DFT results

orthorhombic MgSc3Pt2 (space group Pmc21), zirconium on the scandium site (site 1 of 3), substitution level 1/12 by HSE06 → density of states within about 0.4 eV of the Fermi energy 0.602 states/eV per atom
Pt3Pd7 (space group C2/m) by HSE06 → density of states within about 0.2 eV of the Fermi energy 1.273 states/eV per atom
rhombohedral Ga4AlN2As3 (space group R3m), (11-20) face, 7.3 Å thick film by PBEsol → surface energy σ 0.20 J m-2
monoclinic Ge7S2SeTe4 (space group Cm), bismuth on the tellurium site (site 4 of 4), substitution level 1/12 by PBEsol (remark: doubtful: the cells may differ in a second way, such as a distortion that only some of them made, so their differences needn't come from the stated change) → a 6.928 angstrom, b 4.017 angstrom, c 23.69 angstrom, change in average atomic volume -0.790 %
tetragonal RuFe2Al3 (space group P4/mmm), (110) face, 8.2 Å thick film by HSE06 → computed Eg 0.00 eV
cubic Hg3S2F2 (space group I213), neutral mercury monovacancy, pure-element reservoirs, 28-atom supercell by TM (remark: doubtful: it includes the strain energy of another functional's geometry) → formation energy E_f 1.68 eV
Pb2O3, (001) film, about 9 Å thick, with Ge for the outermost Pb by PBEsol → mean nearest-neighbour (NN) spacing 2.074 angstrom, z_max − z_min of the atomic positions 8.209 angstrom, nearest-neighbour separation between a substitutional atom and the host film 1.682 angstrom
monoclinic TaWSSe3 (space group Cm), bromine on the selenium site (site 1 of 6), substitution level 1/12 by rev-vdW-DF2 (remark: doubtful: it includes the strain energy of another functional's geometry) → ΔE_sub -0.67 eV
BaGaSnH (space group P3m1), As substituting for Sn, 1 in 9 by vdW-DF2 (remark: doubtful: it includes the strain energy of another functional's geometry) → ΔE_sub -0.40 eV
orthorhombic TaNb2Mo2Si10 (space group Fmmm), neutral antisite niobium on the molybdenum sublattice, 45-atom simulation cell by PBEsol → density of states within about 0.4 eV of the Fermi energy 0.282 states/eV per atom
orthorhombic NbMo2Si6 (space group C222), neutral antisite niobium on the molybdenum sublattice, 36-atom simulation cell by r2SCAN → mean outward NN displacement Δr around the defect 0.020 angstrom, maximum host-atom displacement Δr_max 0.030 angstrom
monoclinic AlGaIn6N6As2 (space group Cm) by rev-vdW-DF2 → heat of formation -0.08 eV per atom
monoclinic gallium monosulfide (GaS) (space group C2/m), 2D sheet, thickness of 2 layers by HSE06+D3(BJ) → computed Eg 3.05 eV [measured: GaS (hexagonal layered, P63/mmc): optical gap 3.02 eV (few layers, film, 2 layers, UV-visible absorption spectroscopy)]
Cu3AlTe4 (space group I-42m), neutral Cu vacancy (site 1 of 2), 32-atom cell, from the pure elements by HSE06 (remark: doubtful: it includes the strain energy of another functional's geometry) → formation energy E_f 1.36 eV
tetragonal Mg2LaSi2 (space group P4/mmm) by rev-vdW-DF2 → density of states within about 0.4 eV of the Fermi energy 0.351 states/eV per atom
monoclinic Ca4Rh4SnSi2GeN4 (space group Pm) by HSE06 → heat of formation -0.88 eV per atom
monoclinic RhCoCuAl3 (space group C2), gold on the rhodium site, substitution level 1/4 by HSE06 → density of states within about 0.4 eV of the Fermi energy 0.275 states/eV per atom
hexagonal Hf4SnC2Se (space group P-6m2), (11-20) face, 6.7 Å thick film by optPBE-vdW → density of states within about 0.2 eV of the Fermi energy 0.602 states/eV per atom
Ti4ZnInO2 (space group P-6m2), neutral Zn-on-Ti antisite (site 2 of 2), 32-atom cell, from the pure elements by PBEsol → formation energy E_f 1.19 eV
rhombohedral Ca2BiSbO6 (space group R-3) by r2SCAN → single-crystal elastic constant C13 76.64 GPa, single-crystal elastic constant C33 180.1 GPa, single-crystal elastic constant C44 60.25 GPa, Poisson's ratio (Hill) 0.294
ZrCo5 (space group F-43m) by PBEsol+DMFT → largest paramagnetic-state d-shell local moment at long times 1.534 μB, maximum equal-time d-shell moment 1.829 μB
rhombohedral RhPt3Sb8 (space group R-3), (0001) face, 11.1 Å thick film by PBEsol → density of states within about 0.2 eV of the Fermi energy 0.479 states/eV per atom
rhombohedral AgIrTe2 (space group R-3m) by HSE06 → computed Eg 0.74 eV
hexagonal Y2Co3Ge (space group P63/mmc) by r2SCAN → heat of formation -0.23 eV per atom